{"formula": "NbSb₂Ta₅", "sg": "P-4m2", "case": "(001) in-plane biaxial strain of -1%", "xc": "LAK", "average volume per atom [Å³/atom]": 18.8}
{"formula": "Fe₂O₈WZr", "sg": "Amm2", "xc": "PBE", "remark": "not the ground state", "average volume per atom [Å³/atom]": 14.1}
{"formula": "CdSe₄Zn₃", "sg": "P-43m", "case": "(001) in-plane biaxial strain of -0.8%", "xc": "MACE-MPA-0 (machine-learned potential)", "average volume per atom [Å³/atom]": 25.1}
{"formula": "Cu4In", "sg": "P-6m2", "xc": "PBE", "average volume per atom [Å³/atom]": 14.4}
{"formula": "Gd₄PbPt", "sg": "F-43m", "xc": "PBE+U", "average volume per atom [Å³/atom]": 29.0}
{"formula": "Ga₂LiPd", "sg": "Fm-3m", "case": "(001) in-plane biaxial strain of +2.4%", "xc": "PET-MAD-S 1.6 (machine-learned potential)", "average volume per atom [Å³/atom]": 14.4, "measured": "unstrained Ga2LiPd (Fm-3m): volume = 13.87 Å³/atom (diffraction)"}
{"formula": "MgCdZn2O4", "sg": "P3m1", "case": "P3m1 order with 20% unlike pairs", "xc": "PBEsol", "average volume per atom [Å³/atom]": 12.9}
{"formula": "titanium orthosilicate", "sg": "C2", "xc": "PBE", "average volume per atom [Å³/atom]": 21.1}
{"formula": "PbZnS2", "sg": "P-6m2", "xc": "r2SCAN+rVV10+SOC", "average volume per atom [Å³/atom]": 27.6}
{"formula": "ZrNiSi2", "sg": "P4/mmm", "xc": "LAK", "average volume per atom [Å³/atom]": 14.7}
{"formula": "GaP₂Sb", "sg": "P3m1", "case": "at 6 gigapascals", "xc": "PBE", "average volume per atom [Å³/atom]": 23.3}
{"formula": "AuO₂Sc", "sg": "P4/mmm", "xc": "LDA", "average volume per atom [Å³/atom]": 13.2}
{"formula": "AsGaMo₆", "sg": "Pm-3", "case": "(001) in-plane biaxial strain of -1%", "xc": "PBE", "average volume per atom [Å³/atom]": 15.1}
{"formula": "Sc2YN3", "sg": "I4/mmm", "xc": "PET-MAD-S 1.6 (machine-learned potential)", "average volume per atom [Å³/atom]": 12.5}
{"formula": "LaSSeTl", "sg": "R3m", "xc": "MACE-MPA-0 (machine-learned potential)", "average volume per atom [Å³/atom]": 31.5}
{"formula": "CsCl-type MgY", "xc": "LDA", "average volume per atom [Å³/atom]": 25.5, "measured": "volume = 27.37 Å³/atom (diffraction)"}
{"formula": "CdMnS₂", "sg": "C2/m", "case": "(001) in-plane biaxial strain of +1%", "xc": "PBE", "average volume per atom [Å³/atom]": 19.4}
{"formula": "TiMoNb3Ru5", "sg": "Pm", "case": "+2% uniaxial strain along [100]", "xc": "MACE-MPA-0 (machine-learned potential)", "average volume per atom [Å³/atom]": 15.6}
{"formula": "MoO₆Te", "sg": "P4/mbm", "case": "at 20 gigapascals", "xc": "r²SCAN", "average volume per atom [Å³/atom]": 11.6}
{"formula": "CaF2-type nickel disilicide", "case": "at 4 gigapascals", "xc": "PBE", "average volume per atom [Å³/atom]": 13.1, "measured": "NiSi2 (Fm-3m) at ambient pressure: volume = 13.17 Å³/atom (diffraction)"}
{"formula": "Hf3Mo2WC3N3", "sg": "P31m", "case": "+2% biaxial strain in the (0001) plane", "xc": "PBEsol", "average volume per atom [Å³/atom]": 11.3}
{"formula": "AlBN₂", "sg": "P3m1", "xc": "PBE", "average volume per atom [Å³/atom]": 8.4}
{"formula": "bismuth monotelluride", "sg": "P-3m1", "xc": "PET-MAD-S 1.6+D3(BJ) (machine-learned potential)", "average volume per atom [Å³/atom]": 34.8, "measured": "volume = 33.89 Å³/atom (diffraction)"}
{"formula": "MgZnO2", "sg": "R-3m", "xc": "PBEsol+D3", "average volume per atom [Å³/atom]": 9.4}
{"formula": "hafnium dodecaboride", "sg": "Fm-3m", "xc": "PET-OMat-S (machine-learned potential)", "average volume per atom [Å³/atom]": 7.7}
{"formula": "In2PAs", "sg": "P3m1", "case": "+1% biaxial strain in the (0001) plane", "xc": "PBEsol", "average volume per atom [Å³/atom]": 27.1}
{"formula": "Ga₂SSe", "sg": "P6₃mc", "case": "uniaxially strained by -2% along [1-100]", "xc": "PBEsol+D3", "average volume per atom [Å³/atom]": 22.1}
{"formula": "CoMgO₆Sr₃", "sg": "R-3c", "case": "treated as non-magnetic", "xc": "PBEsol", "average volume per atom [Å³/atom]": 12.6}
{"formula": "GaO₃Sc", "sg": "C2/m", "xc": "PBEsol", "average volume per atom [Å³/atom]": 11.8}
{"formula": "rhombohedral AlBiO₃", "case": "uniaxially strained by -1.2% along [0001]", "xc": "PET-MAD-S 1.6 (machine-learned potential)", "average volume per atom [Å³/atom]": 11.0}
{"formula": "MnP-type NiSi", "sg": "Pnma", "xc": "GFN1-xTB (tight binding)", "remark": "doubtful: it relaxed to a cell whose proportions differ from the given one's by over 8%", "average volume per atom [Å³/atom]": 13.9, "measured": "volume = 12.10 Å³/atom (diffraction)"}
{"formula": "Ba₂LaNbO₆", "sg": "Pmm2", "xc": "PBEsol", "average volume per atom [Å³/atom]": 17.6, "measured": "Ba2LaNbO6 (C2/m): volume = 15.61 Å³/atom (300 K, diffraction)"}